DFT results

Within PBE, LaNiZnSi (space group Cmmm, orthorhombic) is found to have a formation energy from the elements of -0.6 eV atom⁻¹.
Within LDA, the (11-20) facet of CoCu (space group P-6m2, hexagonal) (thickness t = 6.1 Å) is found to have an electronic density of states near the Fermi level (within about 0.2 eV) of 1.171 states/eV per atom, a spin polarisation of the electronic states near the Fermi level of -68.33 % and a maximum local spin moment of 1.735 μ_B.
Within PBEsol, BaSrSi4 (space group C2221, orthorhombic) is found to have an enthalpy of mixing ΔH_mix from the P4332 end members BaSi2 and SrSi2 of 1.1 meV atom⁻¹.
N_{O} (site 3 of 5) in Sc2GeSiO7 (space group Cm, monoclinic) (dopant: N, 14.3%) was studied in LDA, where its cell spin magnetic moment equals 1 μ_B and its maximum local spin moment equals 0.673 μ_B.
Bi substituting for Ge (4-fold site) in Ge5SiN8 (space group R-3m) (1 in 10) was studied in r2SCAN, where its energy of substitution equals 4.6 eV.
In experiments on VO2 (P42/mnm), the formation enthalpy is -713 kJ/mol (tetragonal). Within PBE, tetragonal rutile vanadium dioxide is found to have a formation energy from the elements of -2.3 eV atom⁻¹.
Within r2SCAN, the (0 1 0) facet of Al3P2As (space group Imm2, orthorhombic) (thickness t = 11.8 Å) is found to have a γ_surf of 1.0 J/m^2.
The (1 1 0) facet of zinc-blende aluminum phosphide (space group F-43m, cubic) (thickness t = 5.8 Å) was studied in PBE0@PBE, where its VBM depth below vacuum equals 6.4 eV.
Within PBEsol, an ultrathin sheet of BiSbI5Br is found to have a formation energy from the elements of -0.7 eV atom⁻¹.
Neutral Si_{Nb} in NbSi3C4 (space group P3m1, trigonal) (32-atom cell, μ_i = μ_i(pure element)) was studied in PBEsol, where its defect formation enthalpy ΔH_f equals -0.9 eV.
Within LDA, BaMnGe (space group P4/nmm) (remark: doubtful: this method may have relaxed the cell to another structure than the given one) is found to have a total magnetic moment per atom of 0.7 μ_B/atom.
Within PBEsol, the (100) surface of Ba3SrBi2 (space group Immm) (5.3 Å film) is found to have a VBM depth below vacuum of 0.9 eV.
Within rSCAN, the (1 0 0) facet of rutile germanium dioxide (thickness t = 13.3 Å) (remark: doubtful: it includes the strain energy of another functional's geometry) is found to have a γ_surf of 1.2 J/m^2.
Within PBEsol, Ti2CO (space group R-3m, rhombohedral) is found to have a unit-cell edge length a of 3.006 Å and a unit-cell edge length c of 15.01 Å.
The (101) surface of CuO (space group P42/mmc) (7.6 Å film) was studied in rev-vdW-DF2, where its electronic density of states near the Fermi level (within about 0.2 eV) equals 0.676 states/eV per atom.
Si2CO6 (space group C2) was studied in SevenNet-l3i5 (machine-learned potential), where its VRH shear modulus G equals 60.59 GPa and its isotropic Young's modulus in the Voigt–Reuss–Hill (VRH) scheme equals 142.1 GPa.
The (1 1 0) facet of SrCa (space group P4/mmm, tetragonal) (thickness t = 11.5 Å) was studied in PBE, where its γ_surf equals 0.4 J/m^2.
MoGeSi (space group I4mm) was studied in PET-OMat-S (machine-learned potential), where its elastic stiffness c44 equals 146.4 GPa.
Within HSE06+D3(BJ), neutral V_{Al} in CuPt-ordered GaAlAs2 (supercell size: 28 atoms) is found to have a calculated maximum bandgap in the neighbourhood of the Fermi energy of 0.980 eV, a calculated gap between the highest occupied and lowest unoccupied levels of 0.238 eV, a cell spin magnetic moment of 3 μ_B and a maximum local spin moment of 0.218 μ_B.
In_{Mg} (site 2 of 2) in Mg2Zn3S5 (space group R3m, rhombohedral) (substitution level 1/8) was studied in PBE0, where its calculated gap between the highest occupied and lowest unoccupied levels equals 0.000 eV.
Within HSE06@PBE, Mg4GeSiO8 (space group P3m1, trigonal) is found to have a calculated maximum bandgap in the neighbourhood of the Fermi energy of 5.596 eV and a calculated gap between the highest occupied and lowest unoccupied levels of 5.596 eV.
In experiments on GeSe (Pnma), the electron affinity is 4.27 eV (ionisation energy less the band gap). An ultrathin sheet of alpha-germanium selenide (3-layer stack) was studied in rev-vdW-DF2, where its electron affinity equals 3.8 eV.
Nb2SeS3Br4 (space group Cm) was studied in r2SCAN+D3(BJ), where its unit-cell edge length a equals 6.624 Å, its lattice constant b equals 11.46 Å, its unit-cell edge length c equals 6.895 Å, its volumetric mass density equals 4.599 g/cc, its mean NN distance equals 2.426 Å and its angle β between the conventional lattice vectors a and c equals 110.1 degrees.
Within r2SCAN, Na2MnN2 (space group P-3m1, trigonal) is found to have an electronic density of states near the Fermi level (within about 0.2 eV) of 0.272 states/eV per atom, a spin polarisation of the electronic states near the Fermi level of 35.12 % and a maximum local spin moment of 2.625 μ_B.
TaNb3O8 (space group Cmmm, orthorhombic) was studied in LDA, where its electronic density of states near the Fermi level (within about 0.4 eV) equals 0.485 states/eV per atom.
indium (space group Im-3m, cubic) was studied in RPBE (remark: doubtful: the k-mesh, or the interpolation on it, may be too coarse), where its electronic density of states near the Fermi level (within about 0.4 eV) equals 0.559 states/eV per atom.
Neutral F_{i} in Si4C3Ge (space group P-4m2, tetragonal) (32-atom cell, μ_i = μ_i(pure element)) was studied in LDA, where its defect formation enthalpy ΔH_f equals -2.3 eV.
Within PBE, Mg_{Na} in sodium lanthanum oxide (space group I41/amd, tetragonal) (substitution level 1/8) (remark: doubtful) is found to have a cell spin magnetic moment of 0.111 μ_B and a maximum local spin moment of 0.013 μ_B.
Na2ZnGeO4 (space group C2/m, monoclinic) was studied in PBE, where its unit-cell edge length a equals 10.90 Å, its lattice constant b equals 3.029 Å, its unit-cell edge length c equals 5.326 Å, its volumetric mass density equals 4.764 g/cc, its mean NN distance equals 2.073 Å and its mean interatomic distance between germanium and its 6 nearest neighbouring atoms equals 1.980 Å.
CuTe2Cl (space group P21/c, monoclinic) was studied in PBE+D4, where its calculated lowest direct band-gap energy E_dir equals 0.738 eV.
Within PBEsol, an ultrathin sheet of W2Mo2Te7Se is found to have a calculated band gap E_g of 0.0 eV.
Within r2SCAN, N_{O} (6-fold site) in strontium gallium tantalate (space group I4/m, tetragonal) (substitution level 1/24) (remark: doubtful) is found to have a cell spin magnetic moment of 1 μ_B.